Computed values

compound & space group & system & experiment & functional & remark & result \\
\hline
hexagonal Ti6ZnSn & #187 & - & - & r2SCAN & - & formation energy per atom -0.2 eV/atom \\
orthorhombic LaAsTe & #62 & - & volume = 28.05 Å³/atom (153 K, diffraction) & HSE06 & - & V/N 28 Å3/atom \\
hexagonal Hf5AgSn3 & #193 & - & - & PBEsol & - & shear modulus 61 GPa; Young's modulus E 157 GPa \\
cubic Ca6Zn2N(211) slab & #225 & - & - & r2SCAN & - & specific surface energy 0.6 J/m^2 \\
hexagonal Sc6MnAs2 & #189 & - & - & r2SCAN & - & K_0 75 GPa \\
orthorhombic LiPrSb(013) slab & #62 & - & - & r2SCAN & perhaps lowered by a distortion & specific surface energy 0.8 J/m^2 \\
tetragonal FeCo5Ga4 & #123 & - & - & r2SCAN & - & net magnetization 0.5 μ_B/atom \\
orthorhombic Cu3SiO4 & #67 & - & - & r2SCAN & - & V/N 13 Å3/atom \\
PrCoB & P4/nmm & - & - & r²SCAN+rVV10 & 4f moments left out; the magnetic order is undecided & net magnetization 0.1 μ_B/atom \\
rock-salt calcium sulfide & - & - & smallest direct gap = 5.3 eV & HSE06 & - & calculated minimum direct band gap 4.30 eV \\
L21 Ni2TaAl(211) slab & - & no spin & - & r2SCAN & - & specific surface energy 2.5 J/m^2 \\
rhombohedral PbMgO3 & #148 & - & - & AFQMC on cohesion (with the RPA's size correction) & - & atomisation energy per atom calculated with AFQMC 4.49 eV/atom; fraction of the cohesive energy due to electron correlation 48.3 % \\
CuCdGaS3 & Cm & - & - & DD-r²SCANH with spin-orbit coupling & - & calculated band gap E_g 1.5 eV \\
tetragonal ZnIn2GeN4 & #121 & - & - & r2SCAN & - & K_0 158 GPa \\
CsErZnTe3 & Cmcm & - & band gap = 2.12 eV (orthorhombic, approximate), band gap = 2.12 eV (approximate value) & HSE06+D3 & 4f levels left out & calculated minimum direct band gap 2.02 eV; calculated band gap with SOC 1.72 eV \\
InGeSe & R-3m & - & - & HSE06 & - & HSE06 band gap of the free-standing monolayer 1.43 eV \\
orthorhombic Ca6Au5 & #71 & - & - & r2SCAN & - & shear modulus 18 GPa; Young's modulus E 48 GPa \\
monoclinic BaMoF7 & #14 & - & - & r²SCAN+U & - & K_0 24 GPa \\
tetragonal Ca4Bi2O & #139 & - & - & AFQMC on cohesion (with the RPA's size correction) & - & atomisation energy per atom calculated with AFQMC 3.82 eV/atom; fraction of the cohesive energy due to electron correlation 38.9 % \\
Ti5AlSb2 & I4/mcm & - & - & r2SCAN & - & V/N 18 Å3/atom \\
half-Heusler MgNiSb & - & - & - & r2SCAN & - & V/N 18 Å3/atom \\
tetragonal K2HgSnTe4 & #121 & - & - & r2SCAN & - & K_0 18 GPa \\
monoclinic Zn2Sb2O7 & #15 & - & - & G0W0 from r²SCAN & - & minimum direct band gap E_g (G0W0 on r2SCAN) 4.30 eV; difference between the direct and fundamental band gaps (G0W0 from r2SCAN) 0.02 eV \\
orthorhombic CaPb2Bi2 & #63 & - & - & r2SCAN & - & formation energy per atom -0.3 eV/atom \\